First-principles data

Formula & Space group & System & experiment & Method & Remark & Result \\
\hline
SrHfBi2Sb4 & #123 & at 1 GPa & - & LDA (VWN) & - & theoretical band gap 0.00 eV \\
CO2 & P6222 & - & - & GGA-PBEsol & - & theoretical band gap 6.17 eV \\
W2Mo2S7Se & Pm & - & - & DFT-LDA & - & theoretical band gap 0.70 eV \\
KSn3P3 & #62 & - & - & PET-MAD-S 1.6 (machine-learned potential) & - & B0 20 GPa \\
Co2NiSi6 & #139 & +1.2% biaxial strain in the (001) plane & - & DFT-LDA & - & D(E) averaged from about 0.2 eV below to about 0.2 eV above EF 0.258 states/eV per atom \\
CsSrF3 & Pm-3m & - & - & r²SCAN & - & volume 21.8 Å3/atom \\
wurtzite CdSe & P63mc & -2.4% biaxial strain in the (0001) plane & unstrained CdSe (P63mc): hole mass 0.6 m_e (density-of-states) & r²SCAN & - & directionally averaged hole effective mass (harmonic mean) 0.266 mₑ; strain energy per atom 9.354 meV per atom; average in-plane normal stress (+ tensile, − compressive) -2.059 GPa \\
ScGe2BiSe5 & #156 & +1% biaxial strain in the (0001) plane & - & DFT-LDA & doubtful: the average over energy may be far from the value at the Fermi level itself, and can even change the other way & D(E) averaged from about 0.2 eV below to about 0.2 eV above EF 0.201 states/eV per atom \\
ordered W0.5Mo0.5S2 & - & atomically thin sheet, +1% biaxial strain in its plane & - & r²SCAN & - & valence band maximum below the vacuum level 5.92 eV \\
SbVSe4 & #156 & - & - & PBE+D3(BJ) & - & total magnetic moment per atom 0.18 Bohr magnetons per atom \\
MgYLuO4 & #107 & - & - & GGA-PBEsol & - & mass density 7.272 g/cc; average nearest-neighbor distance 1.998 Å; lattice constant a 3.733 Å; lattice constant c 11.54 Å; average distance from the Y site to its first coordination shell 2.101 Å \\
Ba2YGaTe5 & #36 & -2.4% uniaxial strain along [001] & unstrained Ba2YGaTe5 (Cmc21): band gap 1.08 eV (powder, diffuse reflectance) & HSE06@PBE & - & theoretical band gap 0.89 eV \\
spinel FeCr2S4 & Fd-3m & - & ordered moment 3.69 μB (for Fe, at 4 K, by neutron diffraction, on a powder) & GGA-PBE & - & D(E) averaged from about 0.4 eV below to about 0.4 eV above EF 0.461 states/eV per atom; DOS spin polarization near EF 88.74 %; highest spin moment of any atom 3.040 Bohr magnetons \\
SnSiC2 & P63mc & +1.5% uniaxial strain along [11-20] & - & r²SCAN & - & theoretical lowest direct band-gap energy E_dir 2.640 eV \\
Mg4SeTe3 & R3m & - & - & GGA-PBEsol & - & electron band mass 0.19 mₑ \\
quartz (SiO2) & #152 & +2.4% biaxial strain in the (0001) plane & - & r²SCAN & doubtful & directionally averaged hole effective mass (harmonic mean) 3.481 mₑ \\
InTe & #140 & - & - & r²SCAN & without LO-TO splitting & highest Γ-point phonon frequency 187 cm-1 \\
Ge2ZrNbO6 & #25 & - & - & r²SCAN & - & enthalpy of formation -2.14 eV per atom \\
Fe3Co8Pd & #10 & +2% biaxial strain in the (010) plane & - & PET-OMat-S (machine-learned potential) & - & volume 11.6 Å3/atom \\
ordered In0.5Ga0.5Se0.75Te0.25 & #156 & - & - & HSE & - & theoretical lowest direct band-gap energy E_dir 0.579 eV \\
VPBr & - & atomically thin sheet, +1% biaxial strain in its plane & - & r²SCAN & - & D(E) averaged from about 0.2 eV below to about 0.2 eV above EF 0.558 states/eV per atom; highest spin moment of any atom 0.434 Bohr magnetons \\
TaWTiN3 & #174 & - & - & GGA-PBEsol & - & volume 10.6 Å3/atom \\
Fe2PtPd & #123 & - & - & MACE-MPA-0 (machine-learned potential) & - & elastic stiffness c44 99.74 GPa; Poisson's ratio νH in the Hill approximation 0.310; isotropic aggregate VP 4.833 km s⁻¹; S-wave velocity of the polycrystalline material 2.537 km s⁻¹; ΘD (elastic) 349.9 K \\
NbSe2 & - & atomically thin sheet, +1.5% uniaxial strain in its plane, at right angles to a shortest lattice vector, other dimensions held & - & r²SCAN & - & work function φ 5.69 eV \\
ordered Sn0.25Ge0.75S0.25Se0.75 & #6 & at 4 GPa & - & GW (G₀W₀@PBE) & - & theoretical lowest direct band-gap energy E_dir 0.978 eV \\
BiCrO3 & #99 & at 6 GPa & BiCrO3 (C2/c) at ambient pressure: saturation moment per atom 0.01 μB (in a saturating field, approximate weak net moment of antiferromagnet, below 120 K) & DFT-LDA & - & total magnetic moment per atom 0.59 Bohr magnetons per atom \\
HgBe4SSe4 & Imm2 & - & - & PET-MAD-S 1.6 (machine-learned potential) & - & wavenumber of the lowest-lying optical phonon at the Brillouin zone centre (negative if imaginary) 26.87 cm-1 \\
SnSi2 & #119 & +1.6% biaxial strain in the (110) plane & - & GFN1-xTB (tight binding) & - & strain energy per atom 3.784 meV per atom; average in-plane normal stress (+ tensile, − compressive) 1.495 GPa \\
ordered Ta0.5Nb0.5P & #44 & -1.6% biaxial strain in the (001) plane & - & GGA-PBEsol & - & strain energy per atom 10.43 meV per atom; average in-plane normal stress (+ tensile, − compressive) -6.461 GPa \\
PbTa2O6 & #62 & -0.8% uniaxial strain along [001] & - & PET-OMAD-S (machine-learned potential) & - & volume 13.3 Å3/atom \\
ordered InP0.5As0.25Sb0.25 & #115 & +1.5% biaxial strain in the (001) plane, other dimensions held & - & GFN1-xTB (tight binding) & without LO-TO splitting & highest Γ-point phonon frequency 317 cm-1 \\
Sr2ZrPbO6 & #38 & - & - & GGA-PBE & doubtful: it includes the strain energy of another functional's geometry & enthalpy of formation -2.43 eV per atom \\